We ran GGA-PBE on tetragonal CaZrPt6 [#123] and found that its unit-cell edge length a is 4.077 angstrom, its c-axis lattice parameter is 8.111 angstrom, its D_calc is 16.03 g/cm^3, its average nearest-neighbor distance ⟨d_NN⟩ is 2.839 angstrom and its average nearest-neighbor distance around Ca (CN = 12) is 2.912 angstrom. We ran GGA-PBEsol on rhombohedral Ru2N [#166] and found that its unit-cell edge length a is 2.720 angstrom, its c-axis lattice parameter is 15.16 angstrom, its D_calc is 11.08 g/cm^3, its average nearest-neighbor distance ⟨d_NN⟩ is 2.116 angstrom and its shortest nearest-neighbor distance is 2.116 angstrom. We ran GGA-PBE on a P_C center in diamond (carbon) (on 1 of 54 sublattice sites) and found that its unit-cell edge length a is 3.605 angstrom, its ⟨d_NN⟩ (dopant site, 4-fold coordination) is 1.707 angstrom and its relative change in mean atomic volume is 2.855 %. We ran r2SCAN meta-GGA on cubic CsRbPdCl6 [#216] and found that its unit-cell edge length a is 10.13 angstrom. In the lab, Sr2Pd2In (C2/c) shows a = 10.487, b = 6.035, c = 8.306 Å (Crystal structure determination, on the paper's own axes). We ran GGA-PBE on monoclinic Sr2Pd2In [#15] and found that its unit-cell edge length a is 10.57 angstrom, its b-axis lattice constant is 6.097 angstrom, its c-axis lattice parameter is 8.425 angstrom and its cell angle beta (conventional cell) is 103.7 deg. When monoclinic GeSi2N4 [#11] is calculated with GGA-PBE, the unit-cell edge length a is 7.813 angstrom, the b-axis lattice constant is 2.994 angstrom, the c-axis lattice parameter is 7.850 angstrom and the cell angle beta (conventional cell) is 119.7 deg. We ran GGA-PBEsol on monoclinic HfTa2Nb3N6 [#6] and found that its unit-cell edge length a is 2.979 angstrom, its b-axis lattice constant is 5.507 angstrom and its c-axis lattice parameter is 7.885 angstrom. We ran GGA-PBEsol on Ge3Si3C2 [R3m] and found that its unit-cell edge length a is 3.482 angstrom and its c-axis lattice parameter is 35.84 angstrom. When a Cd_In center (site 2 of 3) in triclinic ordered In0.75Ga0.25P0.5As0.5 [#1] (on 1 of 12 sublattice sites) is calculated with GGA-PBE, the unit-cell edge length a is 4.187 angstrom, the b-axis lattice constant is 7.266 angstrom, the c-axis lattice parameter is 7.359 angstrom, the ⟨d_NN⟩ (dopant site, 4-fold coordination) is 2.606 angstrom and the relative change in mean atomic volume is -0.587 %. When trigonal ordered CdSe0.5Te0.5 [#156] is calculated with GGA-PBE, the unit-cell edge length a is 4.536 angstrom and the c-axis lattice parameter is 22.20 angstrom. Measurements on CuInSe2 (I-42d) find a = 5.785, c = 11.56 Å (chalcopyrite, 298 K). When chalcopyrite copper indium diselenide [#122] is calculated with GGA-PBE, the unit-cell edge length a is 5.875 angstrom and the c-axis lattice parameter is 11.79 angstrom. When a Sb_Se center (next to 1 Mo and 2 W) in orthorhombic TaWMo2Se8 [#25] (on 1 of 16 sublattice sites) is calculated with PBE+D3(BJ), the unit-cell edge length a is 3.329 angstrom, the b-axis lattice constant is 12.55 angstrom, the c-axis lattice parameter is 5.774 angstrom, the ⟨d_NN⟩ (dopant site, 3-fold coordination) is 2.753 angstrom and the relative change in mean atomic volume is 0.054 %. When monoclinic ordered SnS0.5Se1.5 [#6] is calculated with PBE+D3(BJ), the unit-cell edge length a is 5.954 angstrom, the b-axis lattice constant is 3.794 angstrom, the c-axis lattice parameter is 6.561 angstrom, the D_calc is 5.674 g/cm^3, the average nearest-neighbor distance ⟨d_NN⟩ is 2.663 angstrom and the cell angle beta (conventional cell) is 90.02 deg. In the lab, CrN (Fm-3m) shows a = 4.14 Å (cubic B1 rocksalt, paramagnetic, 300 K) and a density of 6.12 g/cm³ (fcc). We ran GGA-PBEsol on rock-salt CrN [Fm-3m] (remark: not the ground state) and found that its unit-cell edge length a is 4.058 angstrom, its D_calc is 6.560 g/cm^3, its average nearest-neighbor distance ⟨d_NN⟩ is 2.029 angstrom and its shortest nearest-neighbor distance is 2.029 angstrom. When a Pd_Ni center (6-fold site) in cubic Hf4Ni7Ge6 [#229] (x_Pd = 7.14%) is calculated with r2SCAN meta-GGA, the unit-cell edge length a is 7.868 angstrom, the ⟨d_NN⟩ (dopant site, 6-fold coordination) is 2.558 angstrom and the relative change in mean atomic volume is 1.091 %. We ran GGA-PBEsol on a F_O center (site 1 of 2) in rhombohedral ordered Na0.5Li0.5NbO3 [#146] (on 1 of 24 sublattice sites) and found that its unit-cell edge length a is 5.299 angstrom, its c-axis lattice parameter is 14.85 angstrom, its avg. dopant–NN distance is 2.168 angstrom and its relative change in mean atomic volume is 0.846 %. We ran GGA-PBEsol on orthorhombic CdCuGe [#46] and found that its unit-cell edge length a is 5.060 angstrom, its b-axis lattice constant is 6.315 angstrom, its c-axis lattice parameter is 6.199 angstrom, its D_calc is 8.336 g/cm^3, its average nearest-neighbor distance ⟨d_NN⟩ is 2.615 angstrom and its shortest nearest-neighbor distance is 2.530 angstrom. When tetragonal ordered CuGa0.5Al0.5Se2 [#82] is calculated with GGA-PBEsol, the unit-cell edge length a is 5.563 angstrom and the c-axis lattice parameter is 11.05 angstrom. We ran DFT-LDA on a Pb_Pt center in tetragonal Pt2CuAl [#123] (on 1 of 16 sublattice sites) and found that its unit-cell edge length a is 3.917 angstrom, its c-axis lattice parameter is 3.575 angstrom, its ⟨d_NN⟩ (dopant site, 12-fold coordination) is 2.780 angstrom and its relative change in mean atomic volume is 2.518 %. When a P_Se center in 1T-tantalum diselenide (25% P-doped, under -3% (0001) epitaxial strain) is calculated with PBE+D3(BJ), the unit-cell edge length a is 3.337 angstrom, the c-axis lattice parameter is 5.987 angstrom, the ⟨d_NN⟩ (dopant site, 3-fold coordination) is 2.466 angstrom and the relative change in mean atomic volume is -4.190 %. We ran GGA-PBEsol on InGa2AlO6 [Cm] and found that its unit-cell edge length a is 12.32 angstrom, its b-axis lattice constant is 3.073 angstrom and its c-axis lattice parameter is 5.986 angstrom. We ran GGA-PBE on a Sb_Te center in a sheet of gallium telluride (on 1 of 18 sublattice sites) and found that its unit-cell edge length a is 4.154 angstrom, its thickness d from the bottommost to the topmost atom is 5.043 angstrom, its ⟨d_NN⟩ (dopant site, 3-fold coordination) is 2.636 angstrom and its relative change in area per atom is 0.956 %. When an Al_Zn center in trigonal CaZn2Sb2 [#164] (on 1 of 12 sublattice sites) is calculated with r2SCAN meta-GGA, the unit-cell edge length a is 4.476 angstrom, the c-axis lattice parameter is 7.386 angstrom, the ⟨d_NN⟩ (dopant site, 4-fold coordination) is 2.699 angstrom and the relative change in mean atomic volume is 0.538 %. We ran GGA-PBEsol on trigonal NiCuAl3 [#156] and found that its unit-cell edge length a is 4.068 angstrom, its c-axis lattice parameter is 4.891 angstrom, its D_calc is 4.814 g/cm^3, its average nearest-neighbor distance ⟨d_NN⟩ is 2.429 angstrom and its shortest nearest-neighbor distance is 2.409 angstrom.